Within r2SCAN meta-GGA, ordered Mg0.25Hg0.75As4 (P-1, No. 2) is found to have a formation energy per atom of -0.03 eV atom⁻¹. Within r2SCAN meta-GGA, GaGe8As (R3m, No. 160) is found to have a formation energy per atom of -0.07 eV atom⁻¹. Experiment gives Al2TiO5 (Cmcm) a formation enthalpy of -2625.5 kJ/mol, or -3.4014 eV/atom (298 K). Within r2SCAN meta-GGA, Al2TiO5 (aluminum titanate) (C2/c, No. 15) is found to have a formation energy per atom of -3.26 eV atom⁻¹. Within r2SCAN+rVV10, BiTh2Te3 (P-4m2, No. 115) is found to have a formation energy per atom of -1.15 eV atom⁻¹. Cs2Zn3Te4 (Ibam) was studied in r2SCAN meta-GGA, where its formation energy per atom equals -0.87 eV atom⁻¹. Hg2Ni3WO8 (P4332, No. 212) was studied in r2SCAN+U, where its formation energy per atom equals -1.24 eV atom⁻¹. Rb2NaIn3Te6 (Fmmm, No. 69) was studied in r2SCAN+rVV10, where its formation energy per atom equals -0.83 eV atom⁻¹. Within r2SCAN meta-GGA, ordered Ba0.5Ca0.5Sn3 (P4/mmm, No. 123) is found to have a formation energy per atom of -0.35 eV atom⁻¹. Co3Ni2Pt3Cu (C2, No. 5) was studied in r2SCAN meta-GGA, where its formation energy per atom equals -0.08 eV atom⁻¹. HfTiNb2O6N2 (P-1) was studied in r2SCAN meta-GGA, where its formation energy per atom equals -2.73 eV atom⁻¹. Within PBE0, Sr4Be2Al6O3(BO3)8 (R32, No. 155) is found to have a formation energy per atom of -2.92 eV atom⁻¹. BeAu2SiTe4 (I-4, No. 82) was studied in r2SCAN meta-GGA, where its formation energy per atom equals -0.12 eV atom⁻¹. ordered Cd0.5Zn0.5SiP2 (I-4, No. 82) was studied in HSE06 hybrid DFT, where its formation energy per atom equals -0.32 eV atom⁻¹. Within r2SCAN meta-GGA, W3IrC2 (P-6m2, No. 187) is found to have a formation energy per atom of -0.17 eV atom⁻¹. In experiments on NbO2 (I41/a), the formation enthalpy is -794.24 kJ/mol, or -2.7439 eV/atom. Within r2SCAN meta-GGA, NbO2 (P21/c) is found to have a formation energy per atom of -2.79 eV atom⁻¹. Cs2Pb2O3 (Pnna, No. 52) was studied in HSE06 hybrid DFT, where its formation energy per atom equals -1.19 eV atom⁻¹. TlGaSi7Te12 (P1, No. 1) was studied in HSE06 hybrid DFT, where its formation energy per atom equals -0.17 eV atom⁻¹. TlLaS2 (R-3m) was studied in r2SCANh, where its formation energy per atom equals -1.79 eV atom⁻¹. Within r2SCAN meta-GGA, LiZrAlC2 (P2/m) is found to have a formation energy per atom of -0.39 eV atom⁻¹. Measurements on SnSe (Pnma) find a formation enthalpy of -83.27 kJ/mol (298 K, Knudsen effusion mass spectrometry). alpha-SnSe (Pnma) was studied in HSE06 hybrid DFT, where its formation energy per atom equals -0.44 eV atom⁻¹. Pt13As2S24 (C2/m, No. 12) was studied in r2SCAN meta-GGA, where its formation energy per atom equals -0.44 eV atom⁻¹. Within r2SCAN meta-GGA, DyHf4Hg5 (Cmmm, No. 65) is found to have a formation energy per atom of -0.24 eV atom⁻¹. Within r2SCAN meta-GGA, HfCo5 (F-43m, No. 216) is found to have a formation energy per atom of -0.13 eV atom⁻¹. VW (Cmmm) was studied in DFT (PBEsol), where its formation energy per atom equals -0.08 eV atom⁻¹.